| Formula | Symmetry | System | Method | Remark | Result | observed |
|---|---|---|---|---|---|---|
| ScIr2Ga | Fm-3m | - | r²SCAN | without LO-TO splitting | top optical phonon 291 cm⁻¹ | - |
| Li2BiSbSe4 | No. 10 | - | r²SCAN+D3(BJ) | without LO-TO splitting | top optical phonon 245 cm⁻¹ | - |
| FePTe | No. 14 | - | r²SCAN | - | calculated band gap 1.0 eV | - |
| InAl2B2N5 | Imm2 | +3% uniaxial strain along [001] | DSH | - | calculated band gap 3.9 eV | - |
| MgTiF6 | No. 148 | - | revPBE0+SOC | without LO-TO splitting | top optical phonon 668 cm⁻¹ | - |
| BaLaTe2 | No. 166 | - | MS2 | - | density of states within about 0.2 eV of the Fermi level 0.497 states/eV per atom; mean Fermi velocity 5.394 10⁵ m/s | - |
| Si3Sb4 | P63/m | - | PET-OMat-S (machine-learned potential) | - | volume 33 Å³ per atom | - |
| Al3NPAs | No. 156 | under uniaxial strain of +2% in the [1-100] direction, other dimensions fixed | vdW-DF2 | - | energy relative to the unstrained cell 1.142 meV/atom; uniaxial stress, positive in tension 0.434 GPa | - |
| CdIn2GeO6 | No. 146 | - | MACE-MPA-0 (machine-learned potential) | - | bulk modulus 144 GPa | - |
| Ag6S2Se | No. 139 | - | HISS | - | calculated band gap 0.0 eV | - |
| Ga4NP2As | I-42m | - | GFN1-xTB (tight binding) | - | volume 20 Å³ per atom | - |
| HgSiSbH | P3m1 | - | r²SCAN+rVV10 | - | density 5.570 g/cm³; mean distance to the nearest neighbour 2.144 Å; lattice constant a 3.966 Å; mean distance from the Sb site to its 3 nearest neighbours 2.581 Å | - |
| Cu3AsS4 | No. 31 | +1% (100) biaxial strain | MACE-MPA-0 (machine-learned potential) | - | volume 19 Å³ per atom | unstrained Cu3AsS4 (Pmn21): volume = 18.27 Å³/atom (diffraction) |
| Th2N2Se | P-3m1 | - | SevenNet-0 (machine-learned potential) | - | volume 20 Å³ per atom | - |
| GdNiO3 | No. 167 | - | PBEsol | - | calculated band gap 0.0 eV | - |
| Au2In2SnSb | No. 160 | - | SG4 | - | energy of formation -0.1 eV per atom | - |